Calculated properties

DFT (PBE) predicts that hexagonal Hf2V3In4 (P6_3/mcm) has a largest spin moment on one atom of 2.070 μB. PBE0 predicts that orthorhombic Cd2ZnTe3 (Imm2) has a computed smallest direct gap of 2.358 eV. DFT (PBE) predicts that monteponite (CdO) (at 3 GPa) (remark: without LO-TO splitting) has a highest zone-center phonon frequency of 253 cm-1. In experiments on CdO (rocksalt, Fm-3m) at ambient pressure, the highest zone-centre phonon is 262 cm⁻¹ (infrared measurements). MACE-MPA-0 (machine-learned potential) predicts that tetragonal LaYAl2O6 (P4/mmm) (-1.5% biaxial strain in the (001) plane) has an energy relative to the unstrained cell of 6.004 meV/atom and a mean in-plane stress, positive in tension of -6.085 GPa. DFT (PBE) predicts that wurtzite InSb (-0.5% biaxial strain in the (11-20) plane) has a strain normal to the (11-20) plane of 0.386 %. DFT (LDA) gives orthorhombic SnO2 (C222_1) a mean electron effective mass of 0.46 m_e. When SnO2 (P42/mnm) is measured, the electron mass is 0.3 m_e (density-of-states). DFT (PBEsol) gives ScAlGa2N4 (Pm) (+5.4% shear strain between [001] and [100]) a mean distance to the nearest neighbour of 1.931 Å, a shortest distance from Sc to its first shell of neighbours of 2.017 Å and a longest distance from Sc to its first shell of neighbours of 2.118 Å. DFT (PBE) predicts that orthorhombic Fe3BP (Cmcm) has a volume of 10.1 Å³/atom. rVV10 gives orthorhombic FeSb2 (Pnnm) (started as Pnn2) (remark: doubtful) a density of states within about 0.2 eV of the Fermi level of 0.536 states/eV per atom. PET-MAD-S 1.6 (machine-learned potential) gives B20 RuGe (P213) a volume of 14.4 Å³/atom. DFT (PBE) predicts that tetragonal ScCu2 (I4/mmm) (at 5 GPa) has a density of states within about 0.2 eV of the Fermi level of 0.384 states/eV per atom and a mean Fermi velocity of 5.031 10⁵ m/s. SevenNet-0 (machine-learned potential) gives SbO2 (Fm-3m) an energy relative to the C2/c structure of 388.7 meV/atom. DFT (PBEsol) gives rhombohedral AgInSe2 (R3m) (remark: doubtful) a mean Fermi velocity of 2.935 10⁵ m/s. DFT (LDA) gives monoclinic W2MoCrC4 (Cm) (remark: doubtful: it includes the strain energy of another functional's geometry) an energy relative to the Pmm2 order with 44% unlike pairs of -3.866 meV/atom. rSCAN predicts that monoclinic Be2NiZnAl2 (Pm) (at 12 GPa) has a density of states within about 0.4 eV of the Fermi level of 0.286 states/eV per atom. WC predicts that orthorhombic Ti2NbAl5 (Pmm2) has a computed band gap of 0.00 eV. LAK gives WNb (Pm-3m) (at 4 GPa) a volume of 17.3 Å³/atom. WC predicts that cubic Ni3Pd (Pm-3m) (on the lattice of PdPt3) has a net magnetic moment of 0.66 μB/atom. Measurements on unstrained Ni0.75Pd0.25 (alloy, Fm-3m) find a saturation moment per atom of 0.59 μB. RPBE predicts that monoclinic InSc3O6 (Cm) (remark: doubtful: it includes the strain energy of another functional's geometry) has a formation energy of -2.84 eV/atom. DFT (PBE) predicts that hexagonal LaRu3Si2 (P6/mmm) (-3% uniaxial strain along [0001]) (remark: doubtful) has an energy relative to the unstrained cell of 1.728 meV/atom. DFT (PBEsol) predicts that tetragonal Sr2Cu3O4Cl2 (I4/mmm) has a volume of 16.9 Å³/atom. Experimentally, Sr2Cu3O4Cl2 (I4/mmm) has a volume of 17.07 Å³/atom (diffraction). PET-OMat-S (machine-learned potential) gives Ca2CdGe (Fmmm) (-1% uniaxial strain along [001]) an energy relative to the unstrained cell of 0.494 meV/atom and a uniaxial stress, positive in tension of -0.610 GPa. DFT (LDA) gives elpasolite Cs2NaScCl6 a computed smallest direct gap of 3.857 eV. PBE0@PBE gives a 2D form of AsSbSTe2 (+2% biaxial strain in its plane) a computed band gap of 1.58 eV. DFT (PBE) gives monoclinic Ti3VO8 (C2/m) a formation energy of -2.85 eV/atom. DFT (PBE) predicts that monoclinic HfMoO5 (Pm) (+1.5% uniaxial strain along [100]) has a lattice constant a of 4.023 Å, a lattice constant b of 3.793 Å, a lattice constant c of 6.523 Å, a density of 5.996 g/cm³, a mean distance to the nearest neighbour of 1.887 Å and a shortest distance from O to its first shell of neighbours of 1.779 Å. BLYP gives TiW3Si8 (Immm) a computed band gap of 0.00 eV. DFT (PBE) gives MnCoSb2As2 (Pm) (at 8 GPa) a lattice constant a of 5.486 Å, a lattice constant b of 3.020 Å, a lattice constant c of 6.168 Å, a density of 8.243 g/cm³, a mean distance to the nearest neighbour of 2.406 Å and a shortest distance from Mn to its first shell of neighbours of 2.361 Å. DFT (LDA) predicts that orthorhombic Cu2PtNi (Cmmm) has a mean Fermi velocity of 2.665 10⁵ m/s and a largest spin moment on one atom of 0.262 μB. LAK gives rhombohedral Fe2CoNi (R-3m) (remark: doubtful: it includes the strain energy of another functional's geometry) a formation energy of 0.10 eV/atom. HSE06@PBE gives a sheet of WTe2 (+3% uniaxial strain along a shortest lattice vector) an ionization energy of 4.80 eV. HSE06@PBE gives WMo3Te8 (Pmm2) (+2% uniaxial strain along [001]) a computed smallest direct gap of 1.308 eV.